LaTaO4 in Cmc21, -1.2% biaxial strain in the (010) plane by r²SCAN -> mean atomic volume 14 Å³ per atom; vs observed: unstrained LaTaO4 (Cmc21): volume 13.61 Å³/atom (diffraction)
ScPt in Cmcm by r²SCAN -> mean atomic volume 19 Å³ per atom; vs observed: ScPt (Pm-3m): volume 17.48 Å³/atom (diffraction)
MgCdGe2P3As in P1 by r²SCAN -> mean atomic volume 23 Å³ per atom
trigonal ordered Ga0.5Al0.5As0.25Sb0.75 in P3m1 by PET-MAD-S 1.6 (machine-learned potential) -> mean atomic volume 28 Å³ per atom
trigonal Al3As6Ga2In in P3m1, (0001) in-plane biaxial strain of +1.5% by GFN1-xTB (tight binding) -> mean atomic volume 23 Å³ per atom
A7 Sb by r2SCAN+D3(BJ) -> mean atomic volume 31 Å³ per atom; vs observed: volume 30.14 Å³/atom (diffraction)
tetragonal Ag2CdSiTe4 in I-42m by GGA-PBEsol -> mean atomic volume 31 Å³ per atom
rhombohedral Au2SbSn in R-3m by MS-PBEl -> mean atomic volume 23 Å³ per atom
rhombohedral Br2CsIn in R-3m, (0001) in-plane biaxial strain of +1.5% by BLYP -> mean atomic volume 48 Å³ per atom
Ta4NbW5 in P4/mmm by r2SCAN+SOC -> mean atomic volume 17 Å³ per atom
hexagonal Co2Cu3Pt in P-6m2 by GGA-PBEsol -> mean atomic volume 12 Å³ per atom
triclinic Cs3CuF6 in P-1, at p = 6 GPa by SevenNet-l3i5 (machine-learned potential) (remark: doubtful) -> mean atomic volume 18 Å³ per atom
rhombohedral In2Pd3Sc2 in R-3m by HSE12s -> mean atomic volume 19 Å³ per atom
cubic AlOY3 in Pm-3m by r²SCAN -> mean atomic volume 21 Å³ per atom
triclinic AlNaSe3SnTe in P1 by r²SCAN -> mean atomic volume 32 Å³ per atom
Ca2MgO3 in P-3m1 by r2SCAN+D4 -> mean atomic volume 12 Å³ per atom
orthorhombic HLiO3Pr2 in Immm by GGA-PBEsol -> mean atomic volume 11 Å³ per atom
tetragonal ordered Sc0.25In0.25Al0.5N in P-4m2 by r²SCAN -> mean atomic volume 13 Å³ per atom
hexagonal CFNaO3Sr in P-6m2 by SevenNet-l3i5 (machine-learned potential) -> mean atomic volume 16 Å³ per atom
L12 MnPt3 in Pm-3m, (111) in-plane biaxial strain of +1% by r²SCAN -> mean atomic volume 15 Å³ per atom; vs observed: unstrained MnPt3 (Pm-3m): volume 14.83 Å³/atom (diffraction)
tetragonal AgLaMo2O8 in I-4, at p = 15 GPa by r²SCAN -> mean atomic volume 12 Å³ per atom
tetragonal LaMg4Si3 in P4/mmm by LDA -> mean atomic volume 20 Å³ per atom
trigonal C3Hf2Nb in P-3m1, +0.8% [0001] uniaxial strain by MS-B86bl -> mean atomic volume 12 Å³ per atom
monoclinic Au2Cl2CsI in P2_1/m by MACE-MPA-0 (machine-learned potential) -> mean atomic volume 33 Å³ per atom
orthorhombic AsMgPSi in I2_12_12_1 by r²SCAN -> mean atomic volume 22 Å³ per atom
tetragonal CuRh5 in P4/mmm, at p = 16 GPa by PET-OMat-S (machine-learned potential) -> mean atomic volume 13 Å³ per atom
La5YAu4Li2 in I4mm by HSE -> mean atomic volume 28 Å³ per atom
trigonal In3Pd2Pt in P-3m1 by HSE12s -> mean atomic volume 17 Å³ per atom
tetragonal B5N4P in I-4, +2.4% [001] uniaxial strain by GGA-PBEsol -> mean atomic volume 7 Å³ per atom
rhombohedral ordered Ga0.375Al0.625As in R3m by r²SCAN -> mean atomic volume 23 Å³ per atom
tetragonal PdPt3 in I4/mmm, (001) in-plane biaxial strain of +3% by EAM (force field) -> mean atomic volume 15 Å³ per atom
monoclinic ordered In0.75Al0.25Sb0.75As0.25 in Cm, -1% [100] uniaxial strain by LDA -> mean atomic volume 31 Å³ per atom